Simulation summary

formula & space group & system & functional & remark & result & experiment \\
\hline
CoScC2 & P4/nmm & - & MS-B86bl & doubtful: it includes the strain energy of another functional's geometry & formation energy per atom -0.33 eV atom⁻¹ & - \\
LiSn2BiSe4 & P2/m & Zn substituting for Bi, 1 in 4 & HSE06 hybrid DFT & - & calculated E_gap (HOMO-LUMO) 0.000 eV & - \\
Pd2Ca2TeSeO12 & C2 & - & HSE06 hybrid DFT & - & cell volume per atom 12.4 A^3/atom & - \\
WFeMn2O6 & R3 & neutral Mn on the W site (MnW), supercell of 40 atoms & HSE06 hybrid DFT & - & net spin magnetisation per cell 21 μB; largest local magnetic moment (spin contribution) 4.352 μB & - \\
Zr6GaSb2 & P-62m & - & HISS & - & calculated band gap 0.00 eV & - \\
Hf4ZrRh & P4/mmm & - & HSE06 hybrid DFT & - & mean density of states in a window of roughly ±0.4 eV centred on EF 0.777 states/eV per atom & - \\
Zn4AgAu2 & R-3m & (10-11) slab, film thickness 11.1 Å & r2SCAN+SOC & - & mean density of states in a window of roughly ±0.2 eV centred on EF 0.295 states/eV per atom & - \\
BaSrO4 & Pmmm & - & r2SCAN meta-GGA & - & cell volume per atom 16.9 A^3/atom & - \\
monazite-type bismuth phosphate & P21/c & - & HSE06 hybrid DFT & - & calculated maximum gap around the Fermi energy 5.387 eV; calculated E_gap (HOMO-LUMO) 5.387 eV & band gap 3.92 eV (powder, diffuse reflectance) \\
V4NbTi & F-43m & - & r2SCAN meta-GGA & - & lattice parameter a 7.094 Å & - \\
Sn2NiCu2Au & C2/m & - & r2SCAN+rVV10 & - & mean density of states in a window of roughly ±0.4 eV centred on EF 0.332 states/eV per atom & - \\
FeMnBaP2 & I-4m2 & (100) slab, film thickness 7.6 Å & r2SCAN meta-GGA & - & E_vac − EF 3.23 eV & - \\
spinel GeCu2O4 & - & P atom occupying a Cu lattice site (PCu), 1 out of 8 & r2SCAN meta-GGA & - & lattice parameter a 5.693 Å; c-axis lattice parameter 8.848 Å; mean distance between the dopant and its 4 nearest neighbours 1.715 Å; atomic volume change ΔΩ/Ω0 -5.945 % & - \\
MgMnZn6 & Amm2 & (010) surface, 8.3 Å film & DFT (PBEsol) & - & E_vac − EF 3.94 eV & - \\
WCoGe & P-62m & - & MACE-MPA-0 (machine-learned potential) & - & elastic stiffness c44 115.9 GPa; Voigt-Reuss-Hill Poisson ratio ν_VRH 0.350; longitudinal acoustic velocity (polycrystalline average) 5.023 km/s; polycrystalline shear wave velocity 2.412 km/s; Debye temperature (elastic) 340.7 K & - \\
InAgAu2Sb & P3m1 & (11-20) slab, film thickness 4.3 Å & DFT (PBEsol) & - & mean density of states in a window of roughly ±0.2 eV centred on EF 0.189 states/eV per atom & - \\